r²SCAN+U gives Mg₃VO₄ (Cmmm) a net magnetization of 0.00 μB/atom.
r²SCAN+rVV10 gives NbSiTe (P4/nmm) a net magnetization of 0.00 μB/atom.
DFT (r2SCAN) gives Cs2AgF4 (Cmce) (remark: the magnetic order is undecided) a net magnetization of 0.14 μB/atom. When it is measured, the saturation moment per atom is 0.1143 μB (K2NiF4-type layered perovskite, powder, 5 K, field-magnetization scan).
DFT (r2SCAN) predicts that Cd3Ga2Si2P4S4 (P-4) has a net magnetization of 0.00 μB/atom.